Computed values

PBEsol+D3(BJ) run on Na2Ga2STe3 (P3m1) finished: calculated bandgap energy = 0.0 eV
HSE06 run on CdH5Rb3 (I4/mcm, #140) finished: calculated bandgap energy = 4.2 eV
PBEsol run on GaBNP (P3m1), -4.5% biaxial strain in the (10-10) plane finished: calculated bandgap energy = 0.3 eV
HSE12s run on vulcanite CuTe (Pmmn) finished: calculated bandgap energy = 0.0 eV
RS-DDH run on rutile O2Sn (P42/mnm, #136), -1% biaxial strain in the (110) plane finished: calculated bandgap energy = 3.5 eV; vs experiment: unstrained O2Sn (rutile, P42/mnm): band gap 3.8 eV (powder, UV-vis-NIR diffuse reflectance)
PBEsol run on F4MgTl2 (I4/mmm, #139) finished: calculated bandgap energy = 3.5 eV
rev-vdW-DF2 run on wurtz-stannite Cu2MgS4Si, -3.6% biaxial strain in the (010) plane, other dimensions held finished: calculated bandgap energy = 2.1 eV; vs experiment: unstrained Cu2MgS4Si (Pmn21): band gap 3.2 eV (powder, UV/Vis/NIR diffuse reflectance)
mBEEF run on ordered Mg0.6Zn0.4Te (I-4m2, #119), +2.25% uniaxial strain along [001] finished: calculated bandgap energy = 2.3 eV
HISS run on AgBaBiSr (F-43m, #216), +4.5% biaxial strain in the (111) plane, other dimensions held finished: calculated bandgap energy = 0.3 eV
HSE06 run on ordered Mg0.5Hg0.5Te (P3m1, #156), at 1 GPa finished: calculated bandgap energy = 1.1 eV
ωB97X run on AuNa3Se2 (R-3c, #167) finished: calculated bandgap energy = 7.4 eV
mBJ run on stannite Cu2GeSe4Zn (I-42m, #121), +5.4% shear strain between [001] and [100] finished: calculated bandgap energy = 0.4 eV; vs experiment: unstrained Cu2GeSe4Zn (phase not stated): band gap 1.57 eV (300 K, direct, average or recommended value)
DD-PBE0 run on NiO3Sr (P63mc, #186) finished: calculated bandgap energy = 3.3 eV
v2-sregTM run on CoLa2NiO6 (R-3, #148) (remark: doubtful: the gap is so narrow that the bands may be crossed or inverted) finished: calculated bandgap energy = 0.1 eV
PBEsol run on AsBa2In2P3Sr (Cm, #8) (remark: doubtful: the gap is so narrow that the bands may be crossed or inverted) finished: calculated bandgap energy = 0.1 eV
evGW0@r2SCAN run on HgSTe2Zn2 (Imm2, #44) finished: calculated bandgap energy = 1.3 eV